Simulation summary

ordered Ga0.5Al0.5Sb (P3m1, #156), +1% uniaxial strain along [1-100] | DFT (LDA) (remark: without LO-TO splitting) | highest optical phonon frequency at Γ: 320 cm⁻¹
Sn3SiC4 (P-43m) | PET-OMAD-S (machine-learned potential) | VRH shear modulus G: 88.03 GPa | Hill-averaged Young's modulus: 220.3 GPa | C11: 227.1 GPa | C12: 107.9 GPa | C44: 114.3 GPa | ν_VRH: 0.251
Bi2O2Te (I4/mmm, #139) | r²SCAN+D4 | atomic volume: 20 A^3/atom
Ca4Bi2PN (Amm2) | DFT (PBEsol) | ΔHf: -0.9 eV/atom
IrRhCo2 (Cm), -1% uniaxial strain along [010] | TPSS | net magnetic moment μ: 0.7 Bohr magnetons per atom
ordered Sn0.5Ge0.5S0.25Se0.75 (Pm, #6), +1.8% shear strain between [010] and [001] | mBJ | calculated smallest valence-to-conduction band gap at the same k-point: 1.200 eV
SrI2 (strontium iodide) (Fm-3m, #225) | PBE+D3(BJ) | atomic volume: 42 A^3/atom [measured: SrI2 (Pbca): volume = 41.45 Å³/atom (diffraction)]
MnCrP2 (manganese chromium phosphide) (P-3m1, #164), on the lattice of MnVP2 | DFT (PBE) | net magnetic moment μ: 0.4 Bohr magnetons per atom
Hf2NbVO8 (Cmm2), -1% uniaxial strain along [100] | DFT (PBEsol) | largest single-site spin moment (m_max): 1.673 μ_B | strain energy: 1.713 meV atom⁻¹ | σ_uniaxial (tensile > 0): -4.344 GPa
intermetallic La2NiAl8 (P4/mmm, #123), +1.12% shear strain between [001] and [110] | DFT (PBE) | average distance from each atom to its closest neighbor: 2.825 Å | minimum first-shell coordination distance d_min of Al: 2.538 Å | maximum distance from Al to its first-shell neighbors: 3.227 Å
NaLiSiH6 (F-43m, #216), +1% uniaxial strain along [111], other dimensions held | GW (G0W0 from PBE) | calculated band-gap energy: 3.8 eV
SnMoTe4 (tin molybdenum telluride) (P21/m, #11) | PBE+D3(BJ) | ΔHf: -0.1 eV/atom
intermetallic SrGa2 (P6/mmm, #191), -1.5% uniaxial strain along [1-100] | DFT (PBEsol) | atomic volume: 25 A^3/atom
CdF2 (cadmium fluoride), sheet | PBE0@PBE | EA: 4.1 eV
CrP (chromium phosphide) (P63/mmc, #194), started as wurtzite | DFT (PBE) (remark: doubtful: it includes the strain energy of another functional's geometry) | energy relative to the Pnma phase: 475.8 meV atom⁻¹
PbCdTe2 (lead cadmium telluride) (R-3m, #166), +1% biaxial strain in the (0001) plane | PET-OMat-S (machine-learned potential) | atomic volume: 32 A^3/atom